DFT results

At the SCAN level, PtSnMoS6 (P3m1) (remark: doubtful: it includes the strain energy of another functional's geometry) shows a formation enthalpy of -0.5 eV atom⁻¹.

At the optB86b-vdW level, Hf2AlC (P63/mmc) (using the Ta2AlC cell parameters) shows a density of states within about 0.2 eV of the Fermi energy of 0.375 states/eV per atom.

According to HSE06, AuPbBi (F-43m) has a density of states within about 0.2 eV of the Fermi energy of 0.301 states/eV per atom.

At the rVV10 level, Ti2Se3 (R-3m) shows a density of states within about 0.2 eV of the Fermi energy of 1.099 states/eV per atom.

At the AM05 level, Ba2CuNi3P8 (P-4m2) (-3.6% strain along the [110] axis, no transverse cell relaxation) shows a density of states within about 0.4 eV of the Fermi energy of 0.315 states/eV per atom.

According to PBEsol, LaYZn2Ga2 (P-3m1) has a density of states within about 0.2 eV of the Fermi energy of 0.548 states/eV per atom.

At the PET-OMat-S (machine-learned potential) level, Pb2HgSeTe2 (I4/mmm) shows a formation enthalpy of -0.3 eV atom⁻¹.

At the PBEsol level, CrNi2Al (P42/mmc) shows an average volume per atom of 12 Å³ per atom.

According to r2SCAN, Hf4Zn2Ga5 (P2/m) has a Ga-site bond distance averaged over the first neighbor shell of 2.882 Å.

At the MACE-MPA-0 (machine-learned potential) level, SmSF (P4/nmm) (at 8 GPa) shows an average volume per atom of 17 Å³ per atom. Experiment gives SmSF (P4/nmm) at ambient pressure a volume of 17.29 Å³/atom (diffraction).

At the r²SCAN+rVV10 level, Pb6SSeTe4 (Cm) (under biaxial strain of -2% in the (100) plane) shows a total energy per atom referenced to zero strain of 10.41 meV atom⁻¹ and a ⟨σ_∥⟩ (tension positive) of -2.851 GPa.

According to PBEsol, ordered Ti4FeIn0.5Ga2.5 (I4/mmm) has a density of states within about 0.4 eV of the Fermi energy of 0.786 states/eV per atom.

At the MVS level, Cu2CdSnSe4 (Pmm2) (remark: doubtful: so small a gap may close between the k-points) shows a calculated energy gap of 0.1 eV. Measurements on Cu2CdSnSe4 (I-42m) find a band gap of 0.96 eV.

According to PBEsol, DyCuNiGe2 (I-4m2) (uniaxially strained by -3% along [100]) has a magnetic moment of 0.9 Bohr magnetons per atom.

According to vdW-DF, Mn5B2 (C2/c) has a calculated energy gap of 0.0 eV.

According to LDA, RbCuF6 (R-3m) (remark: doubtful: it includes the strain energy of another functional's geometry) has a formation enthalpy of -1.5 eV atom⁻¹.